Formula  Space group  Case  experiment  Method  Remark  Result
MnAuCaSi2  I-4m2, no. 119  -  -  DFT-PBEsol  -  atomic volume 17 Å³/atom
Sc2Si  P6_3/mmc, no. 194  -  -  DFT (LDA)  -  calculated band-gap energy 0.0 eV
ordered Li0.5Na0.5NbO3  Pmm2, no. 25  -  -  HISS  -  calculated band-gap energy 4.0 eV
ordered Hf0.5Zr0.5Ag  P4mm, no. 99  -  -  DFT-HSE06  -  electronic DOS in a window of about ±0.2 eV centered on the Fermi energy 0.461 states/eV per atom; mean carrier speed at the Fermi energy 5.124 10⁵ m/s; G_H 54.03 GPa; polycrystalline Young's modulus (Hill) 140.2 GPa; elastic stiffness coefficient c11 163.8 GPa; elastic stiffness coefficient c12 91.86 GPa
InCu2Zr  Fm-3m, no. 225  at 2 GPa  -  DFT-PBEsol  without LO-TO splitting  highest optical phonon frequency at Γ 199 cm-1
FeCaSrBaO5  Imm2, no. 44  -  -  DFT-PBEsol  without LO-TO splitting  highest optical phonon frequency at Γ 574 cm-1
ordered Mg0.25Cd0.25Zn0.5O  Cmmm, no. 65  -  -  SevenNet-0 (machine-learned potential)  -  formation enthalpy -1.6 eV/atom
HgCs2GeSe4  I-4, no. 82  -  -  SOGGA11  doubtful: it relaxed to a cell whose proportions differ from the given one's by over 8%  atomic volume 43 Å³/atom
ordered Mg0.5Cd0.5Se0.5Te0.5  R3m, no. 160  -  -  DFT-PBEsol  doubtful  average ε_∞ 6.672; average lattice thermal conductivity at 300 K 5.993 W/m·K; in-plane (⊥ c) lattice thermal conductivity at 300 K 6.463 W/m·K; c-axis phonon thermal conductivity κ_ph at T = 300 K 5.054 W/m·K; isotopically pure lattice thermal conductivity κ_pure at 300 K, averaged over x, y and z 6.147 W/m·K; orientationally averaged refractive index in the long-wavelength limit 2.583
Hf3ZrCN3  Amm2, no. 38  -  -  DFT-PBEsol  without LO-TO splitting  highest optical phonon frequency at Γ 636 cm-1
Pt4Pd6LiAu  I4/mmm  -  -  DFT-PBEsol  -  lattice parameter along the a axis 3.882 angstrom; length of lattice vector c 23.39 angstrom; calculated density 15.29 g/cm^3; mean nearest-neighbour (NN) spacing 2.743 angstrom
In2Ga3As4P  Cm  -  -  MACE-MPA-0 (machine-learned potential)  -  atomic volume 25 Å³/atom
ZnC4H4SeS3  P1, no. 1  -  -  MACE-MPA-0 (machine-learned potential)  -  atomic volume 18 Å³/atom
Zn4CdMgO6  Pmm2, no. 25  -  -  DFT-r2SCAN  -  calculated density 5.492 g/cm^3; mean nearest-neighbour (NN) spacing 1.991 angstrom; lattice parameter along the a axis 3.272 angstrom; length of lattice vector b 3.273 angstrom; length of lattice vector c 13.96 angstrom; mean distance d_avg of the 4 nearest atoms from the O site 2.010 angstrom
Al2ZnS4  P-42m, no. 111  same cell size and shape as ZnAl2Se4  -  DFT-HSE06  -  calculated minimum direct band gap 3.307 eV
ordered AlSI0.5Br0.5  Cm, no. 8  [010], [100] shear strain component = +3.6%  -  HSE06+D3  -  calculated band-gap energy 2.8 eV
hexagonal Co3N  -  -  -  DFT-HSE06  -  magnetization M 1.5 μ_B/atom
CoMnSrP2  I-4m2, no. 119  -  -  PET-OMat-S (machine-learned potential)  -  atomic volume 17 Å³/atom
ZrO2  C2/m, no. 12  -  ZrO2 (P21/c): volume = 11.72 Å³/atom (diffraction)  DFT-r2SCAN  -  atomic volume 15 Å³/atom
ordered Cs0.5Rb0.25K0.25H  P4/mmm, no. 123  -  -  DFT-HSE06  -  calculated band-gap energy 2.8 eV
CaYPt2  P4/mmm  +0.75% uniaxial strain along [001]  -  DFT-PBEsol  -  electronic DOS in a window of about ±0.2 eV centered on the Fermi energy 0.427 states/eV per atom; strain energy 0.364 meV per atom; uniaxial tensile stress (negative in compression) 0.632 GPa
Ag2ZnSc  P4mm, no. 99  -  -  SevenNet-0 (machine-learned potential)  -  atomic volume 18 Å³/atom
ordered Cd0.25Zn0.75Se0.75Te0.25  Pmm2, no. 25  under uniaxial strain of +2.4% in the [010] direction  -  HISS+SOC  -  calculated minimum direct band gap 1.946 eV; strain energy 3.171 meV per atom; uniaxial tensile stress (negative in compression) 1.648 GPa
ZnTe  -  biaxially strained by -0.5% in the (001) plane  unstrained ZnTe (F-43m): band gap = 2.39 eV (2 K)  DFT (LDA)  -  calculated minimum direct band gap 1.340 eV
Zn2Li2Ca  I4/mmm, no. 139  -  -  DFT-PBEsol  -  electronic DOS in a window of about ±0.2 eV centered on the Fermi energy 0.500 states/eV per atom
NaRuF6  P312  -  -  DFT-PBEsol  -  atomic volume 15 Å³/atom
SnGaAgSc  Pmmm, no. 47  -  -  DFT-HSE06  -  formation enthalpy -0.4 eV/atom
Sr4As2N  I4/mmm, no. 139  -  -  optB88-vdW  doubtful: it includes the strain energy of another functional's geometry  formation enthalpy -1.1 eV/atom
ScVO4  P2/c  -  -  TASK  doubtful  CBM effective mass 3.35 m_0
Li2BaSrP2  Imm2  -  -  DFT-PBEsol  doubtful  CBM effective mass 0.42 m_0
GaHfCo2  P4/mmm, no. 123  -  -  DFT-HSE06  -  calculated band-gap energy 0.0 eV
ordered Mg0.5Cd0.5SiP2  I-4, no. 82  -  -  PET-OMAD-S (machine-learned potential)  -  G_H 29.06 GPa; polycrystalline Young's modulus (Hill) 77.53 GPa; maximum phonon frequency at Γ (simulation cell) 474.0 cm-1; mixing enthalpy with respect to I-42d MgSiP2 and I-42d CdSiP2 -1.235 meV per atom; ν_H 0.334; polycrystalline longitudinal sound velocity 6.073 km/s